{"compound": "GaAlBaTe₄", "space_group": "P4̄2m", "method": "LDA", "calculated VBM–CBM gap [eV]": 0.9}
{"compound": "RhAuF₄", "space_group": "Cmmm", "system": "at the lattice parameters of AgRhF₄", "method": "HSE06+D3(BJ)", "calculated VBM–CBM gap [eV]": 1.7}
{"compound": "Co₅AlTa₂", "space_group": "C222", "system": "[100] axis strained uniaxially by -1.2%", "method": "r²SCAN", "calculated VBM–CBM gap [eV]": 0.0}
{"compound": "ZrSSe", "space_group": "R3̄m", "method": "TM", "calculated VBM–CBM gap [eV]": 0.7, "experiment": "ZrSSe (P-3m1): band gap 1.46 eV (single crystal, n-type, approximate)"}
{"compound": "GaPdSrBa", "space_group": "R3m", "system": "pressure: 2 GPa", "method": "r2SCAN+rVV10", "calculated VBM–CBM gap [eV]": 0.0}
{"compound": "ZnMgGeSe₂S₂", "space_group": "C2", "method": "DD-PBE0", "calculated VBM–CBM gap [eV]": 2.9}
{"compound": "ZrInSi2", "space_group": "P4/mmm", "system": "on the lattice of ZrInAl2", "method": "LDA", "calculated VBM–CBM gap [eV]": 0.0}
{"compound": "Sc₄CaSrO₈", "space_group": "F4̄3m", "system": "(110) biaxial strain, ε = +1.5%", "method": "r²SCAN", "calculated VBM–CBM gap [eV]": 4.1}
{"compound": "Ba₂SSe", "space_group": "R3̄m", "method": "optB88-vdW", "calculated VBM–CBM gap [eV]": 2.3}
{"compound": "Zn₃Cd₂S₂Se₃", "space_group": "R3m", "method": "HSE06", "calculated VBM–CBM gap [eV]": 1.8}
{"compound": "tolovkite (IrSbS)", "space_group": "P2₁3", "method": "mTASK", "calculated VBM–CBM gap [eV]": 1.9}
{"compound": "ZnO", "space_group": "P6₃mc", "system": "(112̄0) biaxial strain, ε = -0.5%", "method": "HSE06", "calculated VBM–CBM gap [eV]": 2.4, "experiment": "unstrained ZnO (phase not stated): band gap 3.2 eV (near room temperature)"}
{"compound": "NiRuMoW", "space_group": "P1̄", "method": "HSE06", "calculated VBM–CBM gap [eV]": 0.0}
{"compound": "Mg2YAs2", "space_group": "P-3m1", "method": "LDA", "calculated VBM–CBM gap [eV]": 0.0}
{"compound": "RbHS", "space_group": "P2₁/m", "method": "DD-RSH-CAM", "calculated VBM–CBM gap [eV]": 5.9}
{"compound": "Zr2SnPtS8", "space_group": "P3m1", "method": "HSE12", "calculated VBM–CBM gap [eV]": 1.6}
{"compound": "AlGa₂As₃", "space_group": "C222₁", "method": "GW (G0W0@r2SCAN)", "calculated VBM–CBM gap [eV]": 2.0}
{"compound": "CrRbF₆", "space_group": "R3̄", "system": "(0001) biaxial strain, ε = -2.4%", "method": "mBJ", "calculated VBM–CBM gap [eV]": 2.2}
{"compound": "V₂WTa₂C₅", "space_group": "P3m1", "method": "rSCAN", "calculated VBM–CBM gap [eV]": 0.0}
{"compound": "CaIrO3-type MgGeO₃", "method": "HLE17", "calculated VBM–CBM gap [eV]": 3.3, "experiment": "MgGeO3 (Pbca): optical gap 5.68 eV (polycrystal, 295 K, diffuse reflectance)"}
{"compound": "BaPb3S4", "space_group": "Cmmm", "method": "HSE06", "calculated VBM–CBM gap [eV]": 1.4}
{"compound": "SnPdNi", "space_group": "I4/mmm", "method": "r2SCAN+rVV10", "calculated VBM–CBM gap [eV]": 0.0}
{"compound": "SiGeO4", "space_group": "I-4", "method": "r2SCAN+D3(BJ)", "calculated VBM–CBM gap [eV]": 5.6}
{"compound": "In2GaAlP4", "space_group": "Cm", "system": "-3.6% biaxial strain in the (100) plane", "method": "HSE06", "calculated VBM–CBM gap [eV]": 1.6, "experiment": "unstrained Al0.25Ga0.25In0.5P (alloy, F-43m): band gap 2.25 eV (disordered alloy, at direct-indirect crossover composition)"}
{"compound": "WV₃Si₂C₂", "space_group": "P3m1", "method": "r²SCAN", "calculated VBM–CBM gap [eV]": 0.0}
{"compound": "AlInN₂", "space_group": "R3̄m", "system": "pressure: 12 GPa", "method": "HSE06", "calculated VBM–CBM gap [eV]": 3.6, "experiment": "Al0.5In0.5N (alloy, wurtzite, P63mc): optical gap 2.56 eV (film, sputtered on sapphire, degenerate n-type 10^20-10^21 cm-3, Burstein-Moss shifted)"}
{"compound": "PtSrO₃", "space_group": "Imma", "method": "HLE17", "calculated VBM–CBM gap [eV]": 0.4}
{"compound": "Lu4N2S2Se", "space_group": "C2/m", "method": "rev-vdW-DF2", "calculated VBM–CBM gap [eV]": 1.4}
{"compound": "AlNiRuNb", "space_group": "F4̄3m", "method": "r2SCAN+rVV10", "calculated VBM–CBM gap [eV]": 0.0}
{"compound": "double perovskite NbScBa₂O₆", "system": "pressure: 8 GPa", "method": "HSE06", "calculated VBM–CBM gap [eV]": 4.3}
{"compound": "AlLiCs₂Cl₆", "space_group": "Fm3̄m", "method": "evGW@r2SCAN", "calculated VBM–CBM gap [eV]": 7.5}
{"compound": "Na2Se5", "space_group": "C2/m", "system": "on the lattice of Na2Te5", "method": "HSE06", "calculated VBM–CBM gap [eV]": 0.8}